Simulation summary

We ran r2SCAN+U on FeCl2F (C2, #5) and found that its net spin moment is 0.00 μ_B/atom.
We ran r²SCAN on Co3RuSb8 (P2/m, #10) and found that its net spin moment is 0.00 μ_B/atom.
When Ca2Ni4SiP3 (P4mm, #99) is calculated with r²SCAN, the net spin moment is 0.00 μ_B/atom.
We ran r²SCAN on K4Te2(CO3) (P-3m1, #164) and found that its net spin moment is 0.00 μ_B/atom.
We ran r²SCAN on Sr2CoFeO6 (R-3m, #166) and found that its net spin moment is 0.50 μ_B/atom. In the lab, SrFe0.5Co0.5O3 (alloy, Pm-3m) shows a saturation moment per atom of 0.604 μB.
When monoclinic KClO3 is calculated with vdW-DF-cx, the net spin moment is 0.00 μ_B/atom.
We ran r2SCAN+rVV10 on LiYTe2 (P-42_1m, #113) and found that its net spin moment is 0.00 μ_B/atom.
We ran r²SCAN on BaZn5 (Cmcm, #63) and found that its net spin moment is 0.00 μ_B/atom.